Calculated properties

compound, space group, case, method, remark, result, lab value
La2RhAu3Zn4, P-4m2, "neutral Au vacancy (4-fold site), 30-atom cell, from the pure elements", MACE-MPA-0 (machine-learned potential), doubtful: it relaxed to a cell whose proportions differ from the given one's by over 8%, defect formation energy 0.68 eV, -
Fe3PdNi4, Pmma, "neutral Fe vacancy (site 2 of 3), 32-atom cell", DFT-PBEsol, -, DOS near E_F (about ±0.4 eV) 0.879 states/eV per atom; spin polarization near E_F -51.08 %; net spin magnetization integrated over the cell 41.42 Bohr magnetons; highest spin moment of any atom 2.926 Bohr magnetons, -
pyrite-type zinc dioxide, -, "As atom occupying a Zn lattice site, 1 in 16", LC-ωPBE, -, calculated largest energy gap near the Fermi level 5.591 eV; calculated gap between the highest occupied and lowest unoccupied levels 0.000 eV, "ZnO2 (Pa-3): band gap 4.5 eV (nanostructure, optical measurement)"
HfPdIn₂, "P4/mmm, #123", "Ge atom occupying an In lattice site, 1 in 16", DFT-HSE06, -, DOS near E_F (about ±0.4 eV) 0.320 states/eV per atom, -
TiNi₂CuAl₂(010), "Amm2, #38", 4.2 Å film, DFT-PBEsol, -, DOS near E_F (about ±0.2 eV) 0.923 states/eV per atom, -
Ti₄AuC₂As(112̄0), "P6̄m2, #187", 7.7 Å film, DFT-r2SCAN, -, DOS near E_F (about ±0.2 eV) 0.582 states/eV per atom, -
Mg₂CuInSe₄, "Cm, #8", "neutral In-site vacancy, 32-atom cell", DFT-PBEsol, "doubtful: the moment doesn't fit the electron count, so bands are partly filled on this k-mesh", net spin magnetization integrated over the cell 0.722 Bohr magnetons; highest spin moment of any atom 0.089 Bohr magnetons, -
B₅N₄As, "Imm2, #44", -, DFT-HSE06, -, DOS near E_F (about ±0.4 eV) 0.008 states/eV per atom, -
SrAuZn3, I4mm, "neutral B interstitial, 25-atom cell", r2SCAN+SOC, -, DOS near E_F (about ±0.4 eV) 0.420 states/eV per atom, -
Ti₂Co₃Ge, "P6₃/mmc, #194", -, DFT-r2SCAN, -, DOS near E_F (about ±0.4 eV) 1.038 states/eV per atom, -
PtCu₄, -, "(001)-oriented film, about 7 Å thick, with Fe for the outermost Cu", DFT-r2SCAN, -, work function Φ 4.73 eV, -
InGaAlP₃, "Pmm2, #25", -, PET-OMat-S (machine-learned potential), -, cell volume per atom 22.6 Å3/atom, -
Co₂FeSi, "Pm3̄m, #221", -, DFT-HSE06, -, magnetic moment per atom 1.50 μ_B/atom, "Co2FeSi (L2_1 Heusler, Fm-3m): saturation moment per atom 1.492 μB (5 K, SQUID magnetometry)"
SrAuSbTe₃, "P2₁/m, #11", -, DFT-PBEsol, -, lattice parameter a 8.769 Å; cell length b 4.382 Å; lattice parameter c 9.634 Å, -
Sr₂Pd₆BSi, "R3̄m, #166", "La atom occupying a Sr lattice site, 1 in 8", vdW-DF-C09, doubtful: it includes the strain energy of another functional's geometry, ΔE_sub -0.46 eV, -
Ca₃Zn₂Ga(110), "P4/mmm, #123", 5.1 Å film, DFT (LDA), doubtful, DOS near E_F (about ±0.2 eV) 0.657 states/eV per atom, -
SiSSe, P21/c, "sheet, 3 layers", rVV10, -, ionization potential (IP) 6.17 eV, -
TaNbNi, Fmmm, "(110) surface, 4.2 Å film", DFT-HSE06, -, calculated energy gap 0.00 eV, -
TiWN₂, "P3m1, #156", -, vdW-DF3-opt2, doubtful: it includes the strain energy of another functional's geometry, enthalpy of formation -0.87 eV/atom, -
AgBF₅, "P4/n, #85", "O atom occupying a F lattice site (2-fold site), 10% O", MS2, -, DOS near E_F (about ±0.4 eV) 0.253 states/eV per atom, -
MgZrSb, I4/mmm, "(001) surface, 22.1 Å film", MS-B86bl, -, DOS near E_F (about ±0.2 eV) 0.486 states/eV per atom, -
BaCF, C2/m, "(010) surface, 4.3 Å film", PBEsol+D3, -, ionization potential (IP) 4.04 eV, -
Ni5Ga2Sb, I4/mmm, "(100) surface, 7.5 Å film", r2SCAN+rVV10, -, work function Φ 4.69 eV, -
Ba₃MgAg₂, "P4/mmm, #123", "neutral Ag-site vacancy, 24-atom cell", r2SCAN+SOC, -, DOS near E_F (about ±0.4 eV) 0.888 states/eV per atom, -
CuInSn, F-43m, -, PET-OMAD-S (machine-learned potential), -, compression modulus 65 GPa, -
YScN2, I41/amd, -, r2SCAN+D3(BJ)-ATM, -, cell volume per atom 13.0 Å3/atom, -
VCr4Al, F-43m, "Mn substituting for Cr, 1 in 16", vdW-DF-cx, -, DOS near E_F (about ±0.4 eV) 0.641 states/eV per atom, -
Al5P2As2Sb, R3m, -, revTPSS, -, electron effective mass m* 0.31 mₑ, -
Ag₄InBi, "F4̄3m, #216", "neutral Ag on the In site, 24-atom cell, from the pure elements", DFT-HSE06, doubtful: it includes the strain energy of another functional's geometry, defect formation energy 0.41 eV, -
Sc3Zn2Ga, P-3m1, "neutral Zn vacancy, 36-atom cell", DFT-r2SCAN, -, DOS near E_F (about ±0.4 eV) 0.694 states/eV per atom, -
Y₆LuGaO, "F4̄3m, #216", -, DFT-r2SCAN, -, DOS near E_F (about ±0.4 eV) 0.843 states/eV per atom; energy relative to the composition-weighted average of Y₆Ga₂O and Y₆Lu₂O in their Fm3̄m forms 27.77 meV atom⁻¹, -
Y2VIr3, R-3m, "W substituting for V, 1 in 4", vdW-DF3-opt2, doubtful: it includes the strain energy of another functional's geometry, ΔE_sub 0.62 eV, -